DFT results

Within DFT-PBE, Sn3Si2C3 [Amm2] (pressurized to 9 GPa) is found to have a lattice constant a of 3.268 Å, a lattice constant b of 6.097 Å, a lattice constant c of 13.28 Å, a density of 5.629 g/cm³, a mean distance to the nearest neighbour of 1.959 Å and a shortest distance from Si to its first shell of neighbours of 2.083 Å.
the zirconium titanium vanadium nitride Zr2Ti2VN5 [R-3m] was studied in DFT-PBEsol, where its lattice constant a equals 3.062 Å, its lattice constant c equals 37.42 Å, its density equals 6.545 g/cm³, its mean distance to the nearest neighbour equals 2.148 Å, its shortest distance from V to its first shell of neighbours equals 2.097 Å and its longest distance from V to its first shell of neighbours equals 2.097 Å.
Within PBE+D3(BJ), P [Cmce] is found to have a lattice constant a of 3.328 Å, a lattice constant b of 10.19 Å, a lattice constant c of 4.160 Å, a density of 2.917 g/cm³, a mean distance to the nearest neighbour of 2.231 Å and a shortest distance from P to its first shell of neighbours of 2.231 Å. In the lab, it shows a = 3.316, b = 10.484, c = 4.379 Å (293 K, diffraction, on the paper's own axes) and a density of 2.67 g/cm³ (black, 293 K).
rock-salt SrO (pressurized to 10 GPa) was studied in DFT-r2SCAN, where its lattice constant a equals 5.021 Å, its density equals 5.438 g/cm³, its mean distance to the nearest neighbour equals 2.510 Å, its shortest distance from O to its first shell of neighbours equals 2.510 Å, its longest distance from O to its first shell of neighbours equals 2.510 Å and its change in volume equals -8.389 %. Experiment gives SrO (cubic, Fm-3m) at ambient pressure a density of 4.99 g/cm³ (single crystal, 300 K). Experiment gives SrO (rocksalt, Fm-3m) at ambient pressure a = 5.16 Å (298 K).
Within DFT-PBE, the erbium iron silicide ErFe10Si2 [Immm] is found to have a lattice constant a of 4.733 Å, a lattice constant b of 8.268 Å and a lattice constant c of 8.321 Å.
Within DFT-PBEsol, SnSiO4 [F-43m] (pressurized to 0.5 GPa) is found to have a lattice constant a of 8.129 Å, a density of 2.607 g/cm³, a mean distance to the nearest neighbour of 1.668 Å, a shortest distance from O to its first shell of neighbours of 1.621 Å, a longest distance from O to its first shell of neighbours of 1.621 Å and a change in volume of -0.450 %.
the barium bismuth tantalum sulfide Ba2BiTaS6 [Fm-3m] (pressurized to 4 GPa) was studied in DFT-PBEsol, where its lattice constant a equals 9.963 Å, its density equals 5.755 g/cm³ and its mean distance to the nearest neighbour equals 2.628 Å.
Within PBE+D3(BJ), Hf4SSe6Te [P3m1] is found to have a lattice constant a of 3.709 Å, a lattice constant c of 24.52 Å, a density of 7.660 g/cm³, a mean distance to the nearest neighbour of 2.660 Å, a shortest distance from Se to its first shell of neighbours of 2.640 Å and a longest distance from Se to its first shell of neighbours of 2.682 Å.
Within PBE+D3(BJ), Hg2AsI [R3m] is found to have a lattice constant a of 4.525 Å, a lattice constant c of 22.89 Å, a density of 7.400 g/cm³ and a mean distance to the nearest neighbour of 2.692 Å.
Within DFT-PBE, Hf3NbO8 [Amm2] is found to have a lattice constant a of 3.596 Å, a lattice constant b of 7.190 Å, a lattice constant c of 10.45 Å, a density of 9.294 g/cm³, a mean distance to the nearest neighbour of 2.054 Å and a shortest distance from O to its first shell of neighbours of 2.023 Å.
Within rev-vdW-DF2, AlBN2 [P-62m] is found to have a lattice constant a of 4.895 Å, a lattice constant c of 6.431 Å, a density of 2.457 g/cm³ and a mean distance to the nearest neighbour of 1.557 Å.
NiFe intermetallic [R-3m] was studied in DFT-PBEsol, where its lattice constant a equals 2.470 Å, its lattice constant c equals 12.21 Å, its density equals 8.845 g/cm³ and its mean distance to the nearest neighbour equals 2.470 Å. Measurements on NiFe (tetrataenite, P4/mmm) find a density of 8.28 g/cm³.
Within DFT-PBEsol, 15R-ZnS is found to have a lattice constant a of 3.785 Å, a lattice constant c of 46.45 Å, a density of 4.210 g/cm³, a mean distance to the nearest neighbour of 2.319 Å and a shortest distance from Zn to another atom of 2.318 Å. Measurements on it find a = 3.82, c = 46.8 Å (15R, hexagonal axes). Measurements on ZnS (wurtzite, P63mc) find a density of 4.087 g/cm³ (298 K, artificial, 0.15% Fe total impurity).
the copper manganese gallium selenide Cu2MnGaSe4 [I-4] (uniaxially strained by +0.5% along [001]) was studied in DFT-PBEsol, where its lattice constant a equals 5.511 Å, its lattice constant c equals 11.24 Å, its density equals 5.521 g/cm³, its mean distance to the nearest neighbour equals 2.390 Å, its shortest distance from Ga to its first shell of neighbours equals 2.429 Å and its longest distance from Ga to its first shell of neighbours equals 2.429 Å.
pyrite-type MgTe2 was studied in DFT-PBE, where its lattice constant a equals 7.105 Å, its density equals 5.175 g/cm³, its mean distance to the nearest neighbour equals 2.851 Å, its shortest distance from Te to its first shell of neighbours equals 2.790 Å and its longest distance from Te to its first shell of neighbours equals 2.974 Å. Experiment gives MgTe2 (Pa-3) a = 7.025 Å (diffraction).
the silver zinc boride AgZn3B [P6/mmm] (pressurized to 6 GPa) was studied in DFT-PBE, where its lattice constant a equals 5.181 Å, its lattice constant c equals 5.721 Å, its density equals 7.862 g/cm³, its mean distance to the nearest neighbour equals 2.314 Å and its mean distance from the Ag site to its first shell of neighbours equals 2.955 Å.
Within DFT-PBEsol, Sn3SiO8 [R-3] ((0001) in-plane biaxial strain of +1%) is found to have a lattice constant a of 6.976 Å, a lattice constant c of 8.773 Å, a density of 6.900 g/cm³, a mean distance to the nearest neighbour of 1.919 Å, a shortest distance from Si to its first shell of neighbours of 1.844 Å and a longest distance from Si to its first shell of neighbours of 1.844 Å.
PrMnCo [Ima2] (-1.2% biaxial strain in the (001) plane) was studied in DFT-PBE, where its lattice constant a equals 5.275 Å, its lattice constant b equals 7.258 Å, its lattice constant c equals 4.933 Å, its density equals 8.959 g/cm³, its mean distance to the nearest neighbour equals 2.644 Å and its shortest distance from Mn to its first shell of neighbours equals 2.465 Å.
Within DFT-PBE, Mg4STe3 [P-4m2] is found to have a lattice constant a of 4.479 Å, a lattice constant c of 12.43 Å, a density of 3.412 g/cm³, a mean distance to the nearest neighbour of 2.698 Å, a shortest distance from S to its first shell of neighbours of 2.537 Å and a longest distance from S to its first shell of neighbours of 2.537 Å.
Within DFT-PBEsol, the cadmium tin phosphide CdSnP2 [R3m] (uniaxially strained by -2.4% along [1-100]) is found to have a lattice constant a of 4.108 Å, a lattice constant c of 20.27 Å, a density of 4.837 g/cm³, a mean distance to the nearest neighbour of 2.492 Å, a shortest distance from Cd to its first shell of neighbours of 2.478 Å and a longest distance from Cd to its first shell of neighbours of 2.623 Å. When unstrained CdSnP2 (chalcopyrite, I-42d) is measured, the density is 4.86 g/cm³ (from lattice constants).
Within DFT-PBE, the ruthenium cobalt silicide RuCo3Si8 [R-3m] (pressurized to 2.5 GPa) is found to have a lattice constant a of 3.770 Å, a lattice constant c of 38.63 Å, a density of 5.265 g/cm³, a mean distance to the nearest neighbour of 2.302 Å, a shortest distance from Si to its first shell of neighbours of 2.252 Å and a longest distance from Si to its first shell of neighbours of 2.699 Å.
Within DFT-PBE, the yttrium scandium oxide YScO3 [P2/m] ((001) in-plane biaxial strain of +1%) is found to have a lattice constant a of 5.860 Å, a lattice constant b of 3.623 Å, a lattice constant c of 6.008 Å, a density of 4.739 g/cm³, a mean distance to the nearest neighbour of 2.144 Å and a shortest distance from O to its first shell of neighbours of 2.031 Å. In experiments on unstrained YScO3 (perovskite, Pnma), the density is 4.931 g/cm³ (from unit-cell volume).
Within DFT-r2SCAN, ZrGeSi2O8 [C2/m] (pressurized to 6 GPa) is found to have a lattice constant a of 8.694 Å, a lattice constant b of 5.779 Å, a lattice constant c of 4.391 Å, a density of 5.241 g/cm³, a mean distance to the nearest neighbour of 1.811 Å and a shortest distance from O to its first shell of neighbours of 1.743 Å.
Within PBE+U, the thallium manganese zirconium fluoride TlMnZr2F11 [C2/m] is found to have a lattice constant a of 9.707 Å, a lattice constant b of 7.338 Å, a lattice constant c of 7.870 Å and a β of the conventional cell of 115.1 °.
InGa3TeSe3 [P3m1] ((0001) in-plane biaxial strain of +1%) was studied in PBE+D3(BJ), where its lattice constant a equals 3.945 Å, its lattice constant c equals 16.20 Å, its density equals 5.237 g/cm³, its mean distance to the nearest neighbour equals 2.555 Å, its shortest distance from Se to its first shell of neighbours equals 2.529 Å and its longest distance from Se to its first shell of neighbours equals 2.534 Å.
ZrNbCN [P4/mmm] (uniaxially strained by -0.5% along [001]) was studied in DFT-PBEsol, where its lattice constant a equals 3.207 Å, its lattice constant c equals 4.454 Å, its density equals 7.617 g/cm³, its mean distance to the nearest neighbour equals 2.227 Å, its shortest distance from Nb to its first shell of neighbours equals 2.227 Å and its longest distance from Nb to its first shell of neighbours equals 2.268 Å.
the hafnium zirconium titanium oxide HfZr2TiO8 [Pm] ((001) in-plane biaxial strain of +2.4%) was studied in DFT-PBEsol, where its lattice constant a equals 5.462 Å, its lattice constant b equals 3.490 Å, its lattice constant c equals 7.458 Å, its density equals 6.496 g/cm³, its mean distance to the nearest neighbour equals 2.016 Å and its shortest distance from Zr to its first shell of neighbours equals 2.048 Å.
Within DFT-PBEsol, Cd2PI [P3m1] (uniaxially strained by +2% along [11-20]) is found to have a lattice constant a of 4.336 Å, a lattice constant c of 7.542 Å, a density of 5.099 g/cm³, a mean distance to the nearest neighbour of 2.595 Å, a shortest distance from I to its first shell of neighbours of 2.968 Å and a longest distance from I to its first shell of neighbours of 2.982 Å.
the magnesium zinc oxide Mg3Zn5O8 [Cm] ((100) in-plane biaxial strain of -0.75%) was studied in DFT-PBEsol, where its lattice constant a equals 11.81 Å, its lattice constant b equals 3.237 Å, its lattice constant c equals 11.18 Å, its density equals 4.652 g/cm³, its mean distance to the nearest neighbour equals 1.965 Å and its shortest distance from Zn to its first shell of neighbours equals 1.960 Å.
Au5Sn intermetallic [R32] ((0001) in-plane biaxial strain of -2.25%) was studied in DFT-PBE, where its lattice constant a equals 5.047 Å, its lattice constant c equals 15.14 Å, its density equals 16.46 g/cm³, its mean distance to the nearest neighbour equals 2.899 Å, its shortest distance from Sn to its first shell of neighbours equals 2.914 Å and its longest distance from Sn to its first shell of neighbours equals 3.037 Å. When unstrained Au5Sn (ζ', hcp, R32) is measured, the density is 17.08 g/cm³. When unstrained Au5Sn (R32) is measured, a = 5.092, c = 14.333 Å (diffraction).
the gold copper mercury silicide AuCuHg2Si2 [F222] (pressurized to 5 GPa) was studied in DFT-PBEsol, where its lattice constant a equals 5.232 Å, its lattice constant b equals 8.214 Å, its lattice constant c equals 9.429 Å, its density equals 11.77 g/cm³, its mean distance to the nearest neighbour equals 2.642 Å and its shortest distance from Au to its first shell of neighbours equals 2.616 Å.
Within DFT-PBEsol, the titanium molybdenum germanide TiMo3Ge8 [Pm] is found to have a lattice constant a of 6.371 Å, a lattice constant b of 3.415 Å, a lattice constant c of 8.646 Å, a density of 8.093 g/cm³, a mean distance to the nearest neighbour of 2.586 Å and a β of the conventional cell of 90.05 °.